SnO (Cmc21)
functional: rev-vdW-DF2
energy of formation: -1.33 eV per atom
measured: SnO (P4/nmm): formation enthalpy = -285.8 kJ/mol (298 K, Barin thermochemical tables)

monoclinic HfMoN2O2 (C2/m)
functional: HSE06
computed band gap: 1.70 eV

KTiOSe (Pmm2)
functional: LAK
remark: doubtful: it includes the strain energy of another functional's geometry
energy of formation: -1.82 eV per atom

CsCu2Br3 (Cmcm)
functional: PBEsol
mean electron mass: 0.30 electron masses

rhombohedral Ir8GeSi7 (R3)
functional: MACE-MPA-0 (machine-learned potential)
energy of formation: -0.54 eV per atom

C11Si (Cm)
functional: r²SCAN
energy of formation: 0.30 eV per atom

tetragonal Pb2HfTiO6 (P4/mmm)
functional: PBE
volume: 13.4 Å³ per atom

cubic Cr4GaS8 (F-43m)
functional: PET-OMat-S (machine-learned potential)
energy of formation: -0.70 eV per atom

HfZrSe4 (P21/m)
functional: LDA
computed band gap: 0.62 eV

trigonal SnCl3 (P-31m)
functional: PBE+D3(BJ)
density: 3.371 g/cm³
mean distance to the nearest neighbour: 2.648 Å
lattice constant a: 6.587 Å
lattice constant c: 5.901 Å
mean distance from the Sn site to its 6 nearest neighbours: 2.648 Å

trigonal CoPt3Cu2 (P3m1), -4.5% biaxial strain in the (11-20) plane
functional: revPBE
density of states within about 0.2 eV of the Fermi level: 0.767 states/eV per atom
spin polarisation near the Fermi level: -38.62 %
largest spin moment on one atom: 1.818 μB

AlS, two-dimensional crystal
functional: optB88-vdW
remark: without LO-TO splitting
top optical phonon: 494 cm⁻¹

orthorhombic Si2GeO6 (C222), +0.8% uniaxial strain along [100]
functional: rigid-ion Morse (force field)
energy relative to the unstrained cell: 0.352 meV/atom
uniaxial stress, positive in tension: 0.952 GPa

trigonal GeSiCSn (P3m1)
functional: PET-OMat-S (machine-learned potential)
volume: 19.0 Å³ per atom

tetragonal FePt2Ni (P4/mmm), +3% biaxial strain in the (110) plane
functional: PBE
volume: 14.3 Å³ per atom

Sc2InN3 (P-3m1), +2% biaxial strain in the (10-10) plane
functional: r²SCAN
computed band gap: 1.06 eV

hexagonal TiMoS4 (P-6m2), +1.5% biaxial strain in the (0001) plane
functional: GFN1-xTB (tight binding)
remark: doubtful: it relaxed to a cell whose proportions differ from the given one's by over 8%
computed smallest direct gap: 0.452 eV

rhombohedral Mg2GeSiO6 (R3), R3 order with 12% unlike pairs
functional: PBEsol
remark: doubtful: it includes the strain energy of another functional's geometry
energy relative to the R3 order with 25% unlike pairs: 124.0 meV/atom

rhombohedral HgZnS2 (R3m)
functional: CHGNet 0.3.0 (machine-learned potential)
volume: 23.5 Å³ per atom

trigonal Sn3SiTe8 (P-3m1)
functional: revPBE+D3(BJ)
remark: doubtful: it includes the strain energy of another functional's geometry
energy of formation: -0.11 eV per atom

orthorhombic PbH4 (Cmcm), on the lattice of SnH4
functional: PBE
density of states within about 0.2 eV of the Fermi level: 0.162 states/eV per atom

tetragonal MoCo2Al (P4/mmm)
functional: PBE
lattice constant a: 2.719 Å
lattice constant c: 6.623 Å
density: 8.166 g/cm³
mean distance to the nearest neighbour: 2.499 Å

orthorhombic Ti2PtPdSi2 (Pmn2_1), +1% biaxial strain in the (100) plane
functional: r²SCAN
longest distance from Si to its first shell of neighbours: 2.771 Å
strain normal to the (100) plane: -0.958 %

cubic AlN (F-43m)
functional: vdW-DF-C09
computed band gap: 3.25 eV
measured: band gap = 5.34 eV (zinc blende, indirect)